Pb4SnS5 [R-3m, #166] was studied in PET-OMAD-S (machine-learned potential), where its cell volume per atom equals 25.3 Å³ per atom.

InGa3N3As [P3m1, #156] was studied in PBEsol, where its cell volume per atom equals 14.8 Å³ per atom.

Within r2SCAN+rVV10, BaAu [P63/mmc] is found to have a cell volume per atom of 34.0 Å³ per atom. In the lab, BaAu (Pnma) shows a volume of 32.83 Å³/atom (diffraction).

Within HSE06, BaAg2SnS2Se2 [C2, #5] (-1% biaxial strain in the (001) plane) is found to have a cell volume per atom of 26.9 Å³ per atom.

K2CdCl4 [C2/m, #12] was studied in r2SCAN, where its cell volume per atom equals 27.2 Å³ per atom.

Within PBEsol, Ba2ZnAu [P3m1] is found to have a cell volume per atom of 38.7 Å³ per atom.

Within HSE06, LaCuP [I41md] is found to have a cell volume per atom of 20.1 Å³ per atom.

KAs4O6Br [P6/mmm] was studied in SCAN+rVV10, where its cell volume per atom equals 17.6 Å³ per atom. Measurements on KAs4O6Br (P6/mmm) find a volume of 17.86 Å³/atom (diffraction).

Sc6Bi2SbS3 [C2/m] (+0.8% uniaxial strain along [010]) was studied in PBEsol, where its cell volume per atom equals 20.9 Å³ per atom.

wurtzite indium arsenide was studied in rev-vdW-DF2, where its cell volume per atom equals 29.6 Å³ per atom. Experimentally, InAs (F-43m) has a volume of 27.79 Å³/atom (diffraction).

Within HSE06, TiRh2NiB [P4/mmm, #123] is found to have a cell volume per atom of 12.5 Å³ per atom.

Within HSE06, Ti2W [I4/mmm] is found to have a cell volume per atom of 16.7 Å³ per atom.

HfZrPtSe6 [P3m1, #156] (+0.5% biaxial strain in the (0001) plane) was studied in LDA, where its cell volume per atom equals 22.4 Å³ per atom.

Within r2SCAN, TaPO5 [P4/nmm, #129] is found to have a cell volume per atom of 11.9 Å³ per atom. As measured, TaPO5 (P21/c) has a volume of 14.08 Å³/atom (diffraction).

Within PBEsol, Ti4AgAl5 [P4/mmm, #123] is found to have a cell volume per atom of 15.8 Å³ per atom.

Within MACE-MPA-0 (machine-learned potential), In2Ga2BAs5 [I-4m2, #119] is found to have a cell volume per atom of 23.9 Å³ per atom.